r2SCAN+D3(BJ) gives ZrTiSe4 in No. 10 (-3% biaxial strain in the (100) plane) a density of states within about 0.2 eV of the Fermi energy of 0.164 states/eV per atom, a strain energy of 19.14 meV atom⁻¹ and a ⟨σ_∥⟩ (tension positive) of -4.432 GPa.
LAK predicts that Mn3Co in No. 221 (on the lattice of Mn3Ir) has a magnetic moment per atom of 3.47 μB/atom.
DFT (r2SCAN) gives Mg2Hg2SSe3 in No. 156 (on the lattice of Cd2Hg2SSe3) a calculated E_gap of 0.47 eV.
PET-OMat-S (machine-learned potential) gives Ti4NbVSi4 in No. 83 a ΔE_f of -0.73 eV/atom.
r2SCAN+SOC gives Ag4AuSn in No. 5 a density of states within about 0.4 eV of the Fermi energy of 0.255 states/eV per atom and an energy of mixing ΔE_mix (reference states: Au5Sn and Ag5Sn, both in space group R32) of -30.78 meV atom⁻¹.
r2SCAN+D3(BJ) gives LiH4WNS4 in No. 82 a calculated minimum direct band gap of 2.231 eV.
MS1 gives CaZr2Pt2 in No. 139 a density of states within about 0.2 eV of the Fermi energy of 0.458 states/eV per atom.
DFT-PBEsol predicts that W3Hg in No. 223 has a density of states within about 0.2 eV of the Fermi energy of 0.387 states/eV per atom.
Measurements on unstrained SrHfO3 (cubic perovskite, Pm-3m) find a band gap of 6.1 eV. hybrid DFT (HSE06) predicts that strontium hafnate (SrHfO3) in No. 148 (on the lattice of CaHfO3) has a calculated E_gap of 6.40 eV.
r2SCAN+D3(BJ) predicts that CsMgRhCl6 in No. 149 (remark: doubtful) has an orientationally averaged effective hole mass (harmonic average) of 4.780 mₑ.
DFT (LDA) gives Rb2NaCaF6 in No. 225 (at 12 GPa) (remark: doubtful: a missing or small moment may come from starting with too little spin, or none) a density of states within about 0.2 eV of the Fermi energy of 1.699 states/eV per atom.
DFT-PBEsol gives Sc2Ru2Al in No. 71 (-0.8% biaxial strain in the (001) plane) a min. optical phonon freq. at Γ (imag. as negative) of 111.8 cm⁻¹.
r2SCAN+D3(BJ) gives barium zinc fluoride (BaZnF4) in No. 63 (remark: doubtful: it includes the strain energy of another functional's geometry) a ΔE_f of -3.41 eV/atom.
hybrid DFT (HSE06) predicts that SiTeS in No. 24 has a calculated E_gap of 1.96 eV.
hybrid DFT (HSE06) predicts that CsRbLi4Br6 in No. 12 (on the lattice of CsRbLi4Cl6) has a calculated E_gap of 5.89 eV.
DFT-PBEsol predicts that HfNb3Si2C6 in P3m1 has a C33 of 326.8 GPa, a C44 of 37.17 GPa, a Poisson's ratio from the Hill-averaged bulk and shear moduli of 0.346, a longitudinal wave velocity of the polycrystalline aggregate of 6.712 km s⁻¹, a v_t (polycrystal) of 3.254 km s⁻¹ and a Debye temperature from elastic constants of 463.1 K.
DFT (r2SCAN) gives MnV2O4 in No. 227 (on the lattice of ZnV2O4) an avg. NN distance r_NN of 1.985 Å and a Mn-site bond length averaged over the 4 nearest neighbours of 1.977 Å.
DFT-PBEsol predicts that CsK3H4O4 in No. 1 (remark: doubtful: it relaxed to a cell whose proportions differ from the given one's by over 8%) has a longitudinal wave velocity of the polycrystalline aggregate of 3.712 km s⁻¹, a v_t (polycrystal) of 1.954 km s⁻¹ and a Debye temperature from elastic constants of 266.6 K.
hybrid DFT (HSE06) predicts that magnesium sulfide (MgS) in No. 160 (on the lattice of MgSe) has a calculated minimum direct band gap of 3.800 eV.
PET-OMAD-S (machine-learned potential) predicts that AlAgCu4 in No. 216 has a V/N of 13.0 Å3/atom.
hybrid DFT (HSE06) gives ScAgGa in No. 187 (-0.75% uniaxial strain along [1-100]) a calculated E_gap of 0.00 eV.
DFT (r2SCAN) gives Cs2K2Mg4SbAs3 in No. 107 (+0.75% biaxial strain in the (001) plane) a min. optical phonon freq. at Γ (imag. as negative) of 49.65 cm⁻¹.
DFT-PBEsol gives In3AlAs2Bi2 in No. 156 a bulk modulus B_0 of 45 GPa.
DFT (r2SCAN) gives SnPbAuI7 in No. 1 (remark: without LO-TO splitting) an ω_max(Γ) of 186 cm⁻¹.
DFT (r2SCAN) gives Sn3GeSi10 in No. 160 a calculated minimum direct band gap of 0.333 eV.
AM05 predicts that SrSn2 in Pnma has a density of states within about 0.4 eV of the Fermi energy of 0.330 states/eV per atom.
MACE-MPA-0 (machine-learned potential) predicts that Al5As3P2 in No. 160 has a ΔE_f of -0.53 eV/atom.
DFT-PBEsol predicts that MnFe2Si in Fm-3m (-1.5% uniaxial strain along [001]) (remark: without LO-TO splitting) has an ω_max(Γ) of 354 cm⁻¹.
DFT (r2SCAN) predicts that LiTi2IO6 in No. 146 has a V/N of 11.2 Å3/atom.
r2SCAN+D3(BJ) gives Na3TeF in No. 221 (-1.6% biaxial strain in the (001) plane) a V/N of 19.4 Å3/atom.
In experiments on unstrained BP (zinc blende, F-43m), the highest zone-centre phonon is 794 cm⁻¹ (300 K, Raman scattering). GFN1-xTB (tight binding) gives wurtzite boron phosphide in No. 186 (+2.25% biaxial strain in the (11-20) plane, other dimensions held) (remark: without LO-TO splitting) an ω_max(Γ) of 763 cm⁻¹.
As measured, LiTa3O8 (C2/c) has a volume of 11.41 Å³/atom (diffraction). DFT-PBEsol gives LiTa3O8 in Cm a V/N of 13.3 Å3/atom.